Benchmark for Al5C3N (P63mc)

### Highest zone-center phonon (calculated without LO-TO splitting)
| source | value | notes |
|---|---|---|
| measured | 855 cm⁻¹ | powder, Raman backscattering |
| DFT (PBEsol) | 864.1 cm⁻¹ | calculated |
| DFT (r2SCAN) | 893 cm⁻¹ | calculated |

### Lattice constant a
| source | value | notes |
|---|---|---|
| measured | 3.285 Å | E9_4 |
| measured | 3.287 Å | hexagonal |
| DFT (PBEsol) | 3.292 Å | calculated |
| DFT (r2SCAN) | 3.289 Å | calculated |